First-principles data

full-Heusler Ru₂TiGe, temperature: 300 | Boltzmann equation in r2SCAN+rVV10 (remark: without scattering by electrons) | direction-averaged lattice thermal conductivity κ_L at 300 K from dispersion-corrected r2SCAN: 27.8 W/mK | lattice thermal conductivity along the least conductive direction at 300 K (BTE, r2SCAN): 27.80 W/mK | max/min LTC anisotropy at 300 K (DFT-r2SCAN + BTE): 1.00 [experiment: thermal conductivity 11.2 W/(m K) (polycrystal, 300 K, less the electrons' part, PPMS thermal transport)]
trigonal Sc₅S₄Cl₂ [P3̄m1], spin-orbit: if heavy | linear response in r2SCAN | electron-phonon coupling strength: 0.92
Sn3AsTe2 [P-3m1] | r2SCAN+rVV10 | formation energy: -0.19 eV/atom
orthorhombic Ga₂Se₃ | HSE06+D3 | computed bandgap energy: 1.67 eV [experiment: Ga2Se3 (β, Cc): band gap 1.96 eV (300 K, indirect, electroabsorption)]
monoclinic NbMn₂P₁₂ [C2/c] | r2SCAN+U (remark: without LO-TO splitting) | highest-frequency Γ mode without LO–TO splitting: 495 cm⁻¹
cubic CsBaSr₂ [Fm3̄m] | r2SCAN+rVV10, from the Fermi surface | average plasma frequency: 1.60 eV
cubic Cs₄SnTe₄ [P4̄3n] | r2SCAN+rVV10 | ρ: 4.25 g cm⁻³ | formation energy ΔE_cp relative to the most competing phases: 6 meV atom⁻¹ | atomization energy per atom: 2.92 eV/atom
NiGaO2 [P21/m] | r2SCAN | bulk elastic modulus: 171 GPa
SrPtAl4Si2 [P4/mmm], (001) surface | r2SCAN | E_surf: 0.78 J m-2
orthorhombic Cs₂ZnPb [Cmcm], temperature: 300 | r2SCAN | lattice contribution to the thermal conductivity at 300 K, maximized over direction (Boltzmann equation, r2SCAN functional): 0.39 W/mK | average lattice thermal conductivity κ_L at 300 K without isotope scattering (Boltzmann transport equation, r2SCAN): 0.36 W/mK | four-phonon contribution to the total scattering rate of heat-carrying phonons at 300 K (BTE, r2SCAN): 17.0 % | Λ_50 at 300 K (phonon BTE, r2SCAN): 6.5 nm | lattice thermal conductivity along the a axis at 300 K from the Boltzmann transport equation with r2SCAN: 0.37 W/mK | b-axis lattice thermal conductivity at 300 K from the Boltzmann transport equation with r2SCAN: 0.31 W/mK
monoclinic HgCd₂ZnSb₄ [P2₁] | r2SCANh | formation energy: -0.08 eV/atom
trigonal Li₂VO₂ [P3̄m1] | r2SCAN+U | modulus of rigidity: 87 GPa | E: 211 GPa
trigonal SbAsTe₂Se [P3m1] | HSE06, on the structure from r2SCAN+rVV10 | ion-clamped dielectric constant from the HSE06 hybrid functional: 26.28
CaSnO3 [Cmcm], (132) surface | r2SCAN | E_surf: 1.39 J m-2
Pb4Sn2SbAsO13 [C2] | r2SCAN | computed bandgap energy: 1.62 eV
Nb3C [Pmmn] | r2SCAN | bulk elastic modulus: 206 GPa